DFT results

[r²SCAN+rVV10] Cs2Pm2PaSe6 (space group C2/m, #12): electron eff. mass (16° off the (100) normal) = 1.1 m_e, electron effective mass along the b axis = 1.3 m_e, effective electron mass at 16° to the c direction = 1.8 m_e
[r²SCAN shifted to the HSE06 gap] B6P (space group R-3m): absorption threshold for vertical transitions at α = 1 μm⁻¹ = 4.22 eV, calculated E_onset − Eg = 1.00 eV, absorption threshold for vertical transitions at α = 10 μm⁻¹ = 4.95 eV, direct-transition absorption coefficient α(589 nm) = 0.00 per μm, ideal PCE at 0.5 μm absorber thickness (direct transitions only) = 0.0 %
[DFT-r2SCAN] Sc3PdAl3Si2 (space group P-62m): Vzz(Sc) = -0.47 ×10²¹ V/m², electric field gradient asymmetry η at the scandium nucleus = 0.95, Sc NQCC (absolute value) = 2.52 MHz, highest nuclear quadrupole resonance frequency of scandium = 0.487 MHz, Vzz(Al) = -1.39 ×10²¹ V/m², electric field gradient asymmetry η at the aluminum nucleus = 0.41
[r²SCAN+rVV10] ordered CsNa0.5Li1.5Sb (space group Pm, #6): hole effective mass along [010] = 0.24 m_e, mh* along c = 1.1 m_e, hole effective mass along a* = 18 m_e
[r²SCAN+U] Rb2PuBr6 (space group P21/c, #14): E_above_hull = 0.0 meV per atom, crystallographic density Dx = 4.38 g/cm3
[r²SCAN+U] Ba2NpCmO6 (space group C2/m, #12): ⟨q_Bader⟩(Ba) = 1.57 e, ⟨q_Bader⟩(Np) = 2.63 e, Bader partial charge averaged over Cm sites = 2.09 e, ⟨q_Bader⟩(O) = -1.31 e
[r²SCAN+U] Ba3NiO5 (space group I4/mcm, #140): magnetic moment on the nickel atom = 1.92 Bohr magnetons
[r²SCAN+rVV10] C11H14OS (space group P-1, #2): elastic stiffness constant C11 = 22.4 GPa, elastic stiffness constant C12 = 1.2 GPa, elastic stiffness constant C13 = 6.7 GPa, elastic stiffness constant C22 = 29.0 GPa, elastic stiffness constant C23 = 2.9 GPa, elastic stiffness constant C33 = 30.4 GPa
[DFT-r2SCAN] Sr2InSbO6 (space group P21/c, #14): elastic stiffness constant C11 = 249 GPa, elastic stiffness constant C12 = 108 GPa, elastic stiffness constant C13 = 113 GPa, elastic stiffness constant C22 = 243 GPa, elastic stiffness constant C23 = 96.4 GPa, elastic stiffness constant C33 = 253 GPa
[DFT-HSE06] TlHg2InCl4 (space group P1, #1): calculated Eg (direct) = 2.02 eV, calculated energy gap including spin-orbit interaction = 1.60 eV, calculated direct band gap with SOC = 2.00 eV
[r²SCAN+rVV10 shifted to the HSE06 gap] NbOCl2 (space group C2/m, #12): index of refraction for 589 nm light polarized perpendicular to the bc-plane = 2.13, b-axis refractive index at 589 nm = 2.40, n (E ∥ c, λ = 589 nm) = 2.82
[DFT-r2SCAN] SnF2 (space group P42/mnm, #136): E_above_hull = 195 meV per atom, cohesive energy Ec = 3.88 eV atom⁻¹, crystallographic density Dx = 4.56 g/cm3, formation energy E_f calculated with spin–orbit coupling (SOC) = -2.199 eV atom⁻¹; vs experiment: SnF2 (C2/c): cohesive energy = 3.81 eV per atom (heats of formation), formation enthalpy = -672.1 kJ/mol, or -2.322 eV per atom (at 298 K, by solution calorimetry); SnF2 (monoclinic, C2/c): density = 4.8749 g/cm³ (single crystal, 293 K, buoyancy)